Q: What does DFT-PBEsol give for Mg<sub>2</sub>TiSiO<sub>6</sub> [R-3] (R-3 ordering, 100% unlike pairs)?
A: The atomic volume is 9.5 Å³/atom.

Task: estimate the PET-OMat-S (machine-learned potential) result for LiCu2P2 [I4/mmm] (-1.2% uniaxial strain along [001]).
Answer: atomic volume 14.3 Å³/atom
Experiment gives unstrained LiCu2P2 (I4/mmm) a volume of 14.43 Å³/atom (diffraction).